Computed values

Within M06-2X, beta-SnCsBr3 ((001) biaxial strain, ε∥ = +3%, ε⊥ = 0) is found to have a calculated Eg (direct) of 3.493 eV.
Within DFT-HSE06, PbO2 (Pnma) (-1.5% (010) biaxial strain) (remark: doubtful) is found to have a calculated Eg (direct) of 0.537 eV.
Within DFT-PBEsol, Ni6VSi (P4/mmm) is found to have a volume of 11 Å³/atom.
Within TASK, Rb2CaSe2O8 (R-3m) (-0.75% biaxial strain in the (0001) plane) (remark: doubtful) is found to have a hole effective mass (harmonic mean over directions) of 5.688 m0.
Within rev-vdW-DF2, C4H5N3Se (P-1) (pressure: 4.5 GPa) is found to have a calculated bandgap energy of 2.6 eV.
luzonite (Cu3AsS4) (-1.2% (100) biaxial strain) was studied in PET-OMAD-S (machine-learned potential), where its total energy per atom referenced to zero strain equals 1.311 meV atom⁻¹ and its average in-plane normal stress (+ tensile, − compressive) equals -0.989 GPa.
Within DFT-PBEsol, TaNbVO6 (Cm) (spins up-up-down) is found to have an average distance from each atom to its closest neighbor of 1.891 Å.
HfGa2MgO6 (R3) was studied in SevenNet-0 (machine-learned potential), where its formation enthalpy equals -2.5 eV per atom.
Within PET-OMat-S (machine-learned potential), V3WP4 (Pm) is found to have a formation enthalpy of -0.7 eV per atom.
Within vdW-DF2, CoIr3 (C2/m) (spin spiral with a rotation angle of 120°) (remark: doubtful) is found to have a total energy relative to the calculation initialised with parallel magnetic moments of 30.96 meV per Co atom.
When TiS2 (P-3m1) is measured, the formation enthalpy is -400.8 kJ/mol (298.15 K). cubic TiS2 (Fd-3m) was studied in DFT-PBEsol, where its formation enthalpy equals -1.5 eV per atom.
Measurements on unstrained MgGeO3 (Pbca) find an optical gap of 5.68 eV (polycrystal, 295 K, diffuse reflectance). Within DFT-HSE06, ilmenite-type MgGeO3 (-1.5% [1-100] uniaxial strain) is found to have a calculated Eg (direct) of 6.203 eV, a hole effective mass (harmonic mean over directions) of 1.422 m0, a total energy per atom referenced to zero strain of 2.277 meV atom⁻¹ and a uniaxial normal stress (compression negative) of -4.835 GPa.
SbN9 (R-3) was studied in PET-OMAD-S+D3(BJ) (machine-learned potential), where its volume equals 13 Å³/atom.
Os2Y (Fd-3m) was studied in DFT-PBEsol, where its ρ equals 14.78 g cm⁻³, its average distance from each atom to its closest neighbor equals 2.804 Å, its unit-cell edge length a equals 7.500 Å and its Y-site bond length averaged over the 16 nearest neighbours equals 3.144 Å.
Within DFT-PBEsol, Rb2TeCl4Br2 (I4/mmm) (+0.8% [110] uniaxial strain) is found to have a CBM effective mass of 0.47 m0.
Within DFT-PBEsol, Al2Ga4InSb7 (R3m) is found to have a volume of 30 Å³/atom.
Ti2Al7 (Fmmm) was studied in DFT-PBEsol, where its θD^el equals 538.0 K.
NbS2 (Pa-3) was studied in GFN1-xTB (tight binding) (remark: doubtful: this method may have relaxed the cell to another structure than the given one), where its volume equals 17 Å³/atom.
When BiIn (P4/nmm) is measured, the volume is 29.88 Å³/atom (diffraction). Within PET-OMAD-S (machine-learned potential), BiIn (Fm-3m) is found to have a volume of 30 Å³/atom.
Within MEAM (force field), Fe14CoNi (I4/mmm) (+2% biaxial strain in the (001) plane) is found to have a volume of 12 Å³/atom.
FeN3O3Br (P63mc) (pressure: 2 GPa) was studied in HSE06+D3, where its volume equals 16 Å³/atom.
ZnHg3Te4 (Amm2) was studied in Stillinger-Weber (force field) (remark: without LO-TO splitting), where its highest optical phonon frequency at Γ equals 254 cm-1.
CoCrCaC2 (I-4m2) was studied in DFT (LDA), where its formation enthalpy equals -0.2 eV per atom.
Within DFT-HSE06, AlAgSiSe4 (I-4) is found to have a calculated Eg (direct) of 3.236 eV and a hole effective mass (harmonic mean over directions) of 0.864 m0.
Within DFT-HSE06, Cd2Mg2RbKCs2Sb4 (Fmm2) ([100] axis strained by +2.4%, remaining dimensions unchanged) is found to have an average distance from each atom to its closest neighbor of 3.218 Å, a shortest Rb nearest-neighbour distance of 3.737 Å and a longest center-to-vertex distance in the Rb coordination polyhedron of 4.456 Å.
Within B3PW91, BiSbO2Se (Cmmm) is found to have a calculated bandgap energy of 1.0 eV.
Cu6TiHf3 (Amm2) was studied in DFT-r2SCAN, where its volume equals 15 Å³/atom.
AuNi6Ag (P4/mmm) was studied in PBEsol+DMFT, where its largest long-lived d-shell local moment in the paramagnetic state equals 0.422 μB, its largest equal-time local magnetic moment of any d shell equals 1.024 μB and its quasiparticle mass enhancement equals 2.676.
GaCd2CuTe4 (Pmn21) was studied in DFT-r2SCAN, where its hole effective mass (harmonic mean over directions) equals 0.220 m0 and its median optical transition energy E_med equals 4.170 eV.
CoSbTe (Pmn21) was studied in DFT-r2SCAN, where its density of states within about 0.2 eV of the Fermi energy equals 0.285 states/eV per atom.
Within DFT-PBEsol, PbGaZr4C2 (P-6m2) is found to have a formation enthalpy of -0.8 eV per atom.
C8H6Se2 (P21/c) (at 4 GPa) was studied in HSE06+D3, where its unit-cell edge length a equals 9.094 Å, its cell parameter along the b axis equals 5.326 Å, its c equals 7.306 Å, its ρ equals 2.650 g cm⁻³, its average distance from each atom to its closest neighbor equals 1.210 Å and its shortest Se nearest-neighbour distance equals 1.841 Å.